DFT results

evGW0 from r2SCAN gives Sc4In2O9 (#165) a minimum vertical QP gap in eigenvalue-only self-consistent GW with fixed W (evGW0) of 6.14 eV.
evGW0 from r2SCAN predicts that rutile tin dioxide has a minimum vertical QP gap in eigenvalue-only self-consistent GW with fixed W (evGW0) of 3.53 eV. As measured, SnO2 (P42/mnm) has a band gap of 3.5 eV (approximate).
evGW0 from r2SCAN predicts that corundum (alumina) has a minimum vertical QP gap in eigenvalue-only self-consistent GW with fixed W (evGW0) of 10.03 eV. In experiments on it, the band gap is 8.7 eV (α, single crystal).
evGW0 from r2SCAN predicts that Th2S3-type titanium(III) oxide has a minimum vertical QP gap in eigenvalue-only self-consistent GW with fixed W (evGW0) of 0.72 eV.
evGW0 from r2SCAN gives In3Sb5O12 (I-43m) a minimum vertical QP gap in eigenvalue-only self-consistent GW with fixed W (evGW0) of 4.15 eV.
evGW0 from r2SCAN predicts that chalcopyrite MgSnAs2 has a minimum vertical QP gap in eigenvalue-only self-consistent GW with fixed W (evGW0) of 1.50 eV.
evGW0 from r2SCAN gives ordered InSb0.5P0.5 (#115) a minimum vertical QP gap in eigenvalue-only self-consistent GW with fixed W (evGW0) of 0.47 eV.
evGW0 from r2SCAN predicts that Mg3TeSe2 (#36) has a minimum vertical QP gap in eigenvalue-only self-consistent GW with fixed W (evGW0) of 4.45 eV.
evGW0 from r2SCAN gives CaO3 (#41) a minimum vertical QP gap in eigenvalue-only self-consistent GW with fixed W (evGW0) of 6.59 eV.
evGW0 from r2SCAN predicts that α-magnesium orthosilicate has a minimum vertical QP gap in eigenvalue-only self-consistent GW with fixed W (evGW0) of 8.75 eV. Measurements on it find an optical gap of 7.5 eV (forsterite, single crystal, onset of absorption, possibly excitonic, band gap may be higher, optical transmission).
evGW0 from r2SCAN gives ordered Mg0.25Zn0.75O (#31) a minimum vertical QP gap in eigenvalue-only self-consistent GW with fixed W (evGW0) of 4.22 eV. In experiments on Mg0.25Zn0.75O (alloy, P63mc), the band gap is 3.83 eV (film, optical absorption).
evGW0 from r2SCAN predicts that cubic barium stannate (#221) has a minimum vertical QP gap in eigenvalue-only self-consistent GW with fixed W (evGW0) of 3.97 eV. As measured, it has a smallest direct gap of 3.5 eV (cubic perovskite, approximate).
evGW0 from r2SCAN gives MgGa2GeN4 (#31) a minimum vertical QP gap in eigenvalue-only self-consistent GW with fixed W (evGW0) of 4.16 eV.
evGW0 from r2SCAN gives ZnIn2SnP4 (#121) a minimum vertical QP gap in eigenvalue-only self-consistent GW with fixed W (evGW0) of 1.60 eV.
evGW0 from r2SCAN predicts that LiBaSb (#194) has a minimum vertical QP gap in eigenvalue-only self-consistent GW with fixed W (evGW0) of 1.92 eV.
evGW0 from r2SCAN predicts that lead metaantimonate (#162) has a minimum vertical QP gap in eigenvalue-only self-consistent GW with fixed W (evGW0) of 4.67 eV.
evGW0 from r2SCAN predicts that BaZnOTe (#160) has a minimum vertical QP gap in eigenvalue-only self-consistent GW with fixed W (evGW0) of 3.53 eV.
evGW0 from r2SCAN predicts that BiRhO3 (Pnma) has a minimum vertical QP gap in eigenvalue-only self-consistent GW with fixed W (evGW0) of 1.66 eV.